First-principles data

Measurements on unstrained CuZr (amorphous, metallic glass) find a density of 7.33 g/cm³. Measurements on unstrained CuZr (Pm-3m) find a = 3.262 Å (experimental value quoted from Pearson's handbook). DFT-PBEsol predicts that CuZr (Pm-3m) (+1% biaxial strain in the (111) plane) has a lattice constant a of 3.238 Å, a density of 7.574 g/cm³, a mean distance to the nearest neighbour of 2.767 Å, a shortest distance from Cu to its first shell of neighbours of 2.767 Å, a longest distance from Cu to its first shell of neighbours of 2.816 Å and a strain normal to the (111) plane of -0.986 %.

DFT-PBE predicts that InAl2P2As (No. 156) has a lattice constant a of 4.039 Å, a lattice constant c of 9.968 Å, a density of 3.603 g/cm³, a mean distance to the nearest neighbour of 2.450 Å, a shortest distance from In to its first shell of neighbours of 2.574 Å and a longest distance from In to its first shell of neighbours of 2.575 Å.

DFT-PBE predicts that Hf5SiN8 (No. 82) (at 2 GPa) has a lattice constant a of 7.397 Å, a lattice constant c of 6.612 Å, a density of 9.480 g/cm³, a mean distance to the nearest neighbour of 1.930 Å, a shortest distance from N to its first shell of neighbours of 1.790 Å and a longest distance from N to its first shell of neighbours of 2.147 Å.

DFT-PBE gives RuCo3Si4 (R3) a lattice constant a of 6.382 Å, a lattice constant c of 7.871 Å, a density of 7.002 g/cm³, a mean distance to the nearest neighbour of 2.324 Å, a shortest distance from Co to its first shell of neighbours of 2.307 Å and a longest distance from Co to its first shell of neighbours of 2.819 Å.